According to an optimally tuned hybrid, Ca3Al2O6 (space group P21) has a calculated band gap of 7.35 eV.
At the DFT-HSE06 level, Ge3ScTe6 (space group No. 11) shows a calculated band gap of 0.00 eV.
When AgGaSe2 (I-42d) is measured, the band gap is 1.83 eV. At the HSEsol level, chalcopyrite AgGaSe2 (space group I-42d) shows a calculated band gap of 1.35 eV.
According to DFT-r2SCAN, intermetallic Ag40Au15Al (space group No. 1) has a calculated band gap of 0.00 eV.
According to r2SCAN0, the calcium hafnium oxide Ca6HfO8 (space group No. 225) has a calculated band gap of 6.98 eV.
At the DFT-r2SCAN level, the manganese palladium indium antimonide Mn2Pd4InSb (space group No. 166) shows a calculated band gap of 0.00 eV.
At the DFT-HSE06 level, the copper magnesium gallium sulfide CuMg2GaS4 (space group No. 31) shows a calculated band gap of 3.04 eV.
Measurements on BaAg2GeS4 (I-42m) find a band gap of 2.02 eV (tetragonal). At the DFT-r2SCAN level, BaAg2GeS4 (space group I-42m) shows a calculated band gap of 1.05 eV.
According to G0W0 with spin-orbit coupling, S2SeSnTl2 (space group No. 12) has a calculated band gap of 1.64 eV.
At the DFT-HSE06 level, FeO56Si7V16 (space group No. 2) shows a calculated band gap of 1.78 eV.
According to DFT-HSE06, Mg3MoO6 (space group R-3) has a calculated band gap of 3.84 eV.
At the DFT-HSE06 level, CsSe3Te (space group No. 14) shows a calculated band gap of 1.28 eV.
When MgGeO3 (Pbca) is measured, the optical gap is 5.68 eV (polycrystal, 295 K, diffuse reflectance). According to an optimally tuned hybrid with spin-orbit coupling, ilmenite-type magnesium metagermanate has a calculated band gap of 6.74 eV.
According to DFT-r2SCAN, the copper scandium oxide Cu3ScO6 (space group No. 164) has a calculated band gap of 0.49 eV.
According to G0W0 with spin-orbit coupling, CdSiN2 (space group Pna21) has a calculated band gap of 3.03 eV.
At the DFT-HSE06 level, the scandium niobium nitride ScNbN2 (space group No. 194) shows a calculated band gap of 0.42 eV.
When YVO4 (zircon, I41/amd) is measured, the band gap is 3.8 eV (single crystal, optical absorption and reflectance). According to DFT-r2SCAN, yttrium orthovanadate (space group No. 63) has a calculated band gap of 3.70 eV.
In experiments on KGdS2 (R-3m), the band gap is 3.76 eV (doped, band edge in photoluminescence excitation). At the DFT-HSE06 level, the potassium gadolinium sulfide KGdS2 (space group No. 166) shows a calculated band gap of 3.30 eV.
At the HSE06 with spin-orbit coupling level, Cu2HgS4Si (space group No. 31) shows a calculated band gap of 1.64 eV.
At the GW (G0W0 from r2SCAN) level, Ba2SeO5 (space group I4mm) (start: r²SCAN) shows a calculated band gap of 4.84 eV.
According to DFT-HSE06, B8F32Ga7Ru (space group No. 1) has a calculated band gap of 3.07 eV.
According to r2SCANh, Mg7ZnGe8As12P4 (space group P1) has a calculated band gap of 1.82 eV.
Measurements on AlPO4 (phase not stated) find an optical gap of 8.1 eV. According to DFT-HSE06, aluminum phosphate (space group No. 63) has a calculated band gap of 7.30 eV.
According to DFT-r2SCAN, Sc2TeSe (space group R-3m) has a calculated band gap of 0.00 eV.
At the DFT-r2SCAN level, the lithium iridium oxide LiIr2O6 (space group No. 150) shows a calculated band gap of 0.00 eV.
Measurements on ZrS2 (P-3m1) find a band gap of 1.68 eV (1T). According to evGW0, 1T-zirconium disulfide has a calculated band gap of 1.96 eV.
According to DFT-HSE06, As2K4Se5 (space group No. 14) has a calculated band gap of 2.06 eV.
According to DFT-HSE06, the praseodymium hafnium nitride PrHf4N6 (space group No. 63) (remark: 4f levels left out) has a calculated band gap of 0.00 eV.
At the evGW0 level, HgZn3Te4 (space group Pmn21) shows a calculated band gap of 1.93 eV.
According to DFT-r2SCAN, the hafnium titanium zinc nitride HfTiZnN (space group No. 63) has a calculated band gap of 0.00 eV.
At the DFT-HSE06 level, the erbium indium oxide ErInO3 (space group No. 185) (remark: 4f levels left out) shows a calculated band gap of 3.48 eV.
According to DFT-HSE06, the calcium platinum silicide Ca2Pt3Si (space group No. 166) has a calculated band gap of 0.00 eV.